Calculated properties

With r2SCAN, we obtain for orthorhombic MgPt4ScSi2 [#38] a density of states within about 0.4 eV of the Fermi level of 0.286 states/eV per atom.
Calculations on Bi substituting for S (site 1 of 3) in WSn3S5Se3 [Cm] (1 in 10) with HSE03 yield a density of states within about 0.4 eV of the Fermi level of 0.188 states/eV per atom.
Calculations on neutral antisite Hf on the Pd sublattice (next to 1 Ag, 5 Hf and 4 Pd) in tetragonal AgHf2Pd3 [#99] (24-atom cell) with r2SCAN+SOC yield a density of states within about 0.4 eV of the Fermi level of 0.482 states/eV per atom.
Calculations on Pb replacing Ge in tetragonal Co2GePSr [#107] (1 in 5) with r2SCAN yield a density of states within about 0.4 eV of the Fermi level of 0.541 states/eV per atom.
Calculations on Zr replacing Ru in rutile ruthenium dioxide (25% Zr) with LDA yield a density of states within about 0.4 eV of the Fermi level of 0.658 states/eV per atom.
With PBEsol, we obtain for tetragonal FeRh3Sc4 [#139] a density of states within about 0.4 eV of the Fermi level of 0.524 states/eV per atom.
Calculations on a neutral missing Ti atom in cubic RhRuTi2 [#225] (32-atom cell) with r2SCAN (remark: doubtful) yield a density of states within about 0.4 eV of the Fermi level of 0.773 states/eV per atom.
With PBEsol, we obtain for a neutral missing Pd atom (next to 12 Pd) in cubic Pd7Ru [#225] (32-atom cell) a density of states within about 0.4 eV of the Fermi level of 1.566 states/eV per atom.
Calculations on hexagonal C2InSZr4 [#187] with PBEsol yield a density of states within about 0.4 eV of the Fermi level of 0.278 states/eV per atom.
Calculations on monoclinic Cu2IrNiRu2 [#12] with MVS yield a density of states within about 0.4 eV of the Fermi level of 1.020 states/eV per atom.
With PBEsol, we obtain for neutral antisite Pd on the Mo sublattice in orthorhombic MoPd5 [#65] (36-atom cell) a density of states within about 0.4 eV of the Fermi level of 0.954 states/eV per atom.
With AM05, we obtain for Ni3N [P6322] a density of states within about 0.4 eV of the Fermi level of 0.722 states/eV per atom.
Calculations on Ag substituting for Si in ThSi2-type YSi2 [I41/amd] (1 in 20) with r2SCAN yield a density of states within about 0.4 eV of the Fermi level of 0.391 states/eV per atom.
Calculations on Co substituting for V in corundum V2O3 [R-3c] (1 in 16) with PBEsol yield a density of states within about 0.4 eV of the Fermi level of 0.590 states/eV per atom, a spin polarisation near the Fermi level of 19.29 %, a net spin moment of the cell of 16.96 μB and a largest spin moment on one atom of 1.632 μB.
With vdW-DF-C09, we obtain for trigonal AuBi3Cu5Sn3 [#156] a density of states within about 0.4 eV of the Fermi level of 0.390 states/eV per atom.
Calculations on cubic InTi3 [#223] with LDA yield a density of states within about 0.4 eV of the Fermi level of 1.454 states/eV per atom.
With LDA, we obtain for O replacing N (site 2 of 2) in hexagonal InN3Zr4 [#194] (1 in 18) a density of states within about 0.4 eV of the Fermi level of 0.317 states/eV per atom.
Calculations on Ag replacing Cu (7-fold site) in rhombohedral Cu7Sc3Zn2 [#166] (4.76% Ag) with r2SCAN yield a density of states within about 0.4 eV of the Fermi level of 0.616 states/eV per atom.
With MS-PBEl, we obtain for hexagonal Fe3Sn [#194] a density of states within about 0.4 eV of the Fermi level of 0.584 states/eV per atom, a spin polarisation near the Fermi level of -8.72 % and a largest spin moment on one atom of 2.397 μB. In experiments on it, the ordered moment is 2.27 μB (single crystal, for Fe, 2 K, SQUID saturation magnetisation per Fe).
Calculations on Sn substituting for Mg in CaMg4Pd2 [P42/mnm] (1 in 16) with LDA yield a density of states within about 0.4 eV of the Fermi level of 0.413 states/eV per atom.
With LDA+SOC, we obtain for monoclinic Ge2PbSnTi4 [#10] a density of states within about 0.4 eV of the Fermi level of 0.697 states/eV per atom.
With r2SCAN, we obtain for Zr replacing Nb in cubic NbTiV4 [#216] (1 in 4) a density of states within about 0.4 eV of the Fermi level of 1.729 states/eV per atom.
With r2SCAN, we obtain for V10Ge7 [P-31m] a density of states within about 0.4 eV of the Fermi level of 0.726 states/eV per atom.
Calculations on a neutral missing Au atom (next to 4 Al, 6 Au, 1 Mg and 3 Sc) in rhombohedral Al2Au4MgSc [#166] (32-atom cell) with LAK yield a density of states within about 0.4 eV of the Fermi level of 0.351 states/eV per atom.
Calculations on trigonal niobium digermanide (NbGe2) [#153] with MS1 yield a density of states within about 0.4 eV of the Fermi level of 0.348 states/eV per atom.
With optPBE-vdW, we obtain for a neutral Se-on-Sn antisite in YIn2SnSe4 [P2/m] (32-atom cell) (remark: doubtful: the cell's symmetry or starting geometry may have kept it from a lower structure) a density of states within about 0.4 eV of the Fermi level of 0.260 states/eV per atom.
With HSE06, we obtain for Al replacing Nb in L12 NbRu3 (1 in 8) a density of states within about 0.4 eV of the Fermi level of 0.835 states/eV per atom.
Calculations on neutral antisite Mn on the Co sublattice in monoclinic CoFe4MnNi2 [#10] (32-atom cell) with HSE06 (remark: doubtful: the run may have ended in a false, metastable or unconverged electronic or spin state) yield a density of states within about 0.4 eV of the Fermi level of 0.420 states/eV per atom, a spin polarisation near the Fermi level of -48.79 % and a net spin moment of the cell of 72.3 μB.
With PBEsol, we obtain for In replacing Rh in L10 RhV (1 in 16) a density of states within about 0.4 eV of the Fermi level of 0.988 states/eV per atom.
Calculations on Ta substituting for Ca in Sr2CaAu2 [P4/mbm] (1 in 6) with HSEsol yield a density of states within about 0.4 eV of the Fermi level of 0.544 states/eV per atom.
Calculations on rhombohedral Al2CaPt7Sr2 [#166] with PBEsol yield a density of states within about 0.4 eV of the Fermi level of 0.404 states/eV per atom.
Calculations on Sr2Ag3AlSn4 [C222] with PBEsol yield a density of states within about 0.4 eV of the Fermi level of 0.267 states/eV per atom.